C3H7N3O5 (C2/c): theory against experiment

### Volume
| source | value | notes |
|---|---|---|
| r²SCAN+rVV10 | 8.41 Å³/atom | calculated |
| expt. | 8.88 Å³/atom | 100 K, diffraction |
| expt. | 8.93 Å³/atom | 150 K, diffraction |